First-principles data

calcium tin telluride CaSn2Te3 in P-3m1, (0001) biaxial strain, ε_∥ = +2%, ε_⊥ = 0 by BEEF-vdW => mean electron mass 0.18 m_e
CuIn2Bi in R3m, at 3 GPa by WC => volume 23.3 Å³/atom
barium lanthanum potassium sulfide BaLaKS3 in Cmcm, with the lattice vectors of BaLaAgS3 by GGA-PBEsol => bulk modulus 53 GPa
B2 IrAl, biaxial ε_∥ = +0.75%, (111) plane by r²SCAN => lattice constant a 3.004 Å, density 13.43 g/cm³, mean distance to the nearest neighbour 2.580 Å, shortest distance from Al to its first shell of neighbours 2.580 Å, longest distance from Al to its first shell of neighbours 2.609 Å, strain normal to the (111) plane -0.506 %; vs observed: unstrained IrAl (Pm-3m): a = 2.987 Å; unstrained IrAl (Pm-3m): density = 13.709 g/cm³ (X-ray)
LaMn12 in I4/mmm by PET-OMat-S (machine-learned potential) => lowest optical phonon at the zone centre (negative if imaginary) 117.2 cm⁻¹
VTe2 (vanadium ditelluride) in R3m, at 0.5 GPa by HSE06+D3(BJ) => density of states within about 0.2 eV of the Fermi level 0.121 states/eV per atom, spin polarisation near the Fermi level 54.44 %, largest spin moment on one atom 1.451 μB
intermetallic YMn3Zn9 in C2/m by SevenNet-0 (machine-learned potential) (remark: not the ground state) => lowest optical phonon at the zone centre (negative if imaginary) 51.60 cm⁻¹
ordered Cd0.5Zn0.5Se0.5Te0.5 in R3m by PET-OMat-S+D3(BJ) (machine-learned potential) => energy of formation -0.41 eV/atom